Computed values

HSE06 hybrid DFT predicts that Hf4Ti11WO32 (P1) (no spin) has a formation energy per atom of -3.18 eV atom⁻¹.

HSE06 hybrid DFT predicts that ordered Cs0.5Rb0.5ScO2 (P4/nmm) has a calculated minimum direct band gap of 5.30 eV.

DFT (PBEsol) predicts that HfThC2 (R-3m) has a rigidity modulus of 111 GPa and a modulus of elasticity of 277 GPa.

DFT (PBEsol) gives MgCu2SiSe4 (I-42m) a rigidity modulus of 24 GPa and a modulus of elasticity of 65 GPa.

the study of adsorption in HSE06 (starting from r²SCAN's structures) predicts that the (100) surface of Ni2SiP (Pnma) has an OH adsorption energy (HSE06) of -0.29 eV, a DFT-HSE06 adsorption energy of atomic chlorine of -0.37 eV and a HSE06-calculated ΔE_Cl* − ΔE_OH* of -0.08 eV.

HSE06 hybrid DFT gives V4BeCa7O12 (P3m1) a formation energy per atom of -2.71 eV atom⁻¹.

the study of a defect (r²SCAN+rVV10, against HSE06's band edges) gives the point defect H_i in ordered Cd0.5Zn0.5Te (R3m) a defect formation energy at mid-gap under the most favorable growth conditions of 2.11 eV.

PBEsol ΔSCF, scaled to measurement gives Al2YBO6 (P21/c) an estimated energy of the first Ce³⁺ 4f–5d absorption band of 3.82 eV.

r²SCAN+rVV10 predicts that Hg30GdLiSe8S24 (P1) has a formation energy per atom of -0.30 eV atom⁻¹.

DFT-LDA gives Nb21Mg6C26 (Fm-3m) a V/N of 11.1 A^3/atom.

r2SCAN meta-GGA predicts that V2CN (P63/mmc) has a V/N of 8.8 A^3/atom.

r2SCAN meta-GGA gives Be2Pt3Th (P6/mmm) a compression modulus of 186 GPa.

r2SCAN meta-GGA predicts that Co2NiTlS6 (P-31m) has a calculated density of 4.62 g/cm3, a decomposition energy ΔEd (compound minus competing phases) of 55 meV per atom, a cohesive energy of 3.78 eV atom⁻¹ and a N(EF) of 0.50 per eV per atom.

r2SCAN meta-GGA gives SnAl2BeN4 (Cm) a formation energy per atom of -1.03 eV atom⁻¹.

r²SCAN+rVV10 gives Bi3SrBa6KTe3 (R3) a formation energy per atom of -1.51 eV atom⁻¹.

r²SCAN+rVV10 gives ordered In0.25Ga0.75Te(30-2) (Pm) (remark: may be polar) a surface formation energy of 0.24 J/m^2.

r²SCAN+rVV10 gives NaGeN (P63mc) a rigidity modulus of 41 GPa and a modulus of elasticity of 104 GPa.

r2SCAN meta-GGA predicts that LaPd2 (Pnma) has a formation energy per atom of -0.80 eV atom⁻¹.

RPBE predicts that Nb5CrSe8(001) (Pm) (slab: large) has a DFT-RPBE adsorption energy E_ads of H of -0.36 eV, a DFT-RPBE adsorption energy E_ads of S of -1.56 eV and a ΔE_H* − ΔE_S* (RPBE) of 1.20 eV.

r²SCAN+rVV10 gives Na3SbO4 (P2/c) a compression modulus of 82 GPa.

r²SCAN+rVV10 predicts that ordered In0.3Al0.7Sb(041) (C222) has a surface formation energy of 0.75 J/m^2.

r2SCAN meta-GGA predicts that Sc30Si19 (P-31m) has a calculated Eg of 0.00 eV.

r²SCAN with the RPA's correction predicts that the point defect V_Si^{×} in ordered Ge0.2Si0.8 (I41/a) has a silicon vacancy energy E_vac with the random-phase approximation (RPA) correction of 4.14 eV.

r²SCAN+rVV10 predicts that the (110) surface of Cs2SbOF5 (Cm) has a surface formation energy of 0.30 J/m^2.